DFT results

r2SCAN+U gives CuMn(CO₃)₂ (space group P2₁/c) (remark: the magnetic order is undecided) a largest atomic moment of 4.27 μB, a magnetisation of 0.47 T and a lead of parallel spins over the best other order of -17 meV per magnetic atom.
r2SCAN+U+rVV10 gives Tl3CrBr3Cl2 (space group C2/c) a largest atomic moment of 3.56 μB, a magnetisation of 0.00 T and a lead of parallel spins over the best other order of -9 meV per magnetic atom.
r2SCAN gives GdMg4Ag5 (space group P4/m) a largest atomic moment of 7.40 μB, a magnetisation of 0.47 T, a size of the spin polarisation at Fermi level of 11 % and a lead of parallel spins over the best other order of 9 meV per magnetic atom.
r2SCAN+U predicts that K2NiPdF6 (space group P4/mmm) has a largest atomic moment of 1.71 μB and a magnetisation of 0.00 T.
r2SCAN gives Pd₂TiBO₅ (space group P4/nmm) a largest atomic moment of 0.99 μB, a magnetisation of 0.00 T, a size of the spin polarisation at Fermi level of 0.0 % and a lead of parallel spins over the best other order of -24 meV per magnetic atom.
r2SCAN+U predicts that srebrodolskite (dicalcium ferrite) has a largest atomic moment of 3.89 μB, a magnetisation of 0.00 T and a lead of parallel spins over the best other order of -234 meV per magnetic atom. In the lab, Ca2Fe2O5 (Pnma) shows an ordered moment of 4.5 μB (for Fe, 4.2 K).
r2SCAN+U predicts that Rb2CuNiF6 (space group P4/mbm) has a largest atomic moment of 1.74 μB, a magnetisation of 0.00 T and a lead of parallel spins over the best other order of -44 meV per magnetic atom.
r2SCAN+U predicts that lithium uranium oxide (Li₃UO₄) (space group I4/mmm) has a largest atomic moment of 0.84 μB, a magnetisation of 0.00 T and a lead of parallel spins over the best other order of -4 meV per magnetic atom.
r2SCAN predicts that Fe₃O₄F (space group C2/c) has a largest atomic moment of 3.80 μB, a magnetisation of 0.00 T and a lead of parallel spins over the best other order of -325 meV per magnetic atom.
r2SCAN gives zinc iridium fluoride (ZnIrF₇) (space group P1̄) (remark: the magnetic order is undecided) a largest atomic moment of 0.85 μB, a magnetisation of 0.00 T and a lead of parallel spins over the best other order of -1 meV per magnetic atom.
r2SCAN predicts that barium nickel sulfide (BaNi₂S₃) (space group Cmcm) (remark: the magnetic order is undecided) has a largest atomic moment of 0.27 μB, a magnetisation of 0.00 T, a size of the spin polarisation at Fermi level of 0.0 % and a lead of parallel spins over the best other order of -0.8 meV per magnetic atom.
r2SCAN predicts that GdRh2GeSi (space group P4/mmm) has a largest atomic moment of 7.17 μB, a magnetisation of 0.01 T and a size of the spin polarisation at Fermi level of 7 %.
r2SCAN gives chromium zirconium sulfide (CrZrS₂) (space group P3̄m1) (remark: the magnetic order is undecided) a largest atomic moment of 3.52 μB, a magnetisation of 0.68 T, a size of the spin polarisation at Fermi level of 21 % and a lead of parallel spins over the best other order of 3.8 meV per magnetic atom.
r2SCAN gives GdPd4AgCd4 (space group P4/m) a largest atomic moment of 7.06 μB, a magnetisation of 0.46 T, a size of the spin polarisation at Fermi level of 2 % and a lead of parallel spins over the best other order of 0.0 meV per magnetic atom.
PBE gives intermetallic Ti₆InBi (space group Pm3̄) a largest atomic moment of 0.13 μB, a magnetisation of 0.09 T, a size of the spin polarisation at Fermi level of 12 % and a lead of parallel spins over the best other order of 1 meV per magnetic atom.
r2SCAN predicts that cesium platinum oxide (Cs₂PtO₃) (space group Immm) has a largest atomic moment of 0.60 μB, a magnetisation of 0.00 T, a size of the spin polarisation at Fermi level of 0.0 % and a lead of parallel spins over the best other order of -7 meV per magnetic atom.
PBE gives NiCO3 (space group R-3c) a largest atomic moment of 1.55 μB, a magnetisation of 0.00 T and a lead of parallel spins over the best other order of -31 meV per magnetic atom. Measurements on it find an ordered moment of 1.9 μB (for Ni, at 4.5 K, by neutron diffraction, on a powder).
r2SCAN predicts that scandium uranium oxide (ScUO₄) (space group I4₁/amd) has a largest atomic moment of 0.93 μB, a magnetisation of 0.17 T and a lead of parallel spins over the best other order of 4 meV per magnetic atom.
r2SCAN predicts that barium copper palladium oxide (Ba₂CuPdO₄) (space group P2₁/m) has a largest atomic moment of 0.48 μB, a magnetisation of 0.00 T and a lead of parallel spins over the best other order of -72 meV per magnetic atom.
r2SCAN predicts that Na₃MnPO (space group P4/nmm) has a largest atomic moment of 3.80 μB, a magnetisation of 0.00 T and a lead of parallel spins over the best other order of -542 meV per magnetic atom.
r2SCAN+U gives rubidium iron fluoride (RbFe₂F₇) (space group P4/mmm) a largest atomic moment of 4.03 μB, a magnetisation of 0.00 T and a lead of parallel spins over the best other order of -139 meV per magnetic atom.
PBEsol predicts that LiCrS2 (space group P-3m1) has a largest atomic moment of 2.43 μB, a magnetisation of 0.00 T and a lead of parallel spins over the best other order of -71 meV per magnetic atom. In the lab, it shows an ordered moment of 2.26 μB (for Cr, by neutron scattering).
r2SCAN+U predicts that Mo2P2O7 (space group C2/m) has a largest atomic moment of 2.27 μB, a magnetisation of 0.00 T and a lead of parallel spins over the best other order of -16 meV per magnetic atom.
r2SCAN gives calcium rhenium technetium oxide (Ca₂ReTcO₆) (space group P2₁/c) a largest atomic moment of 1.46 μB and a magnetisation of 0.00 T.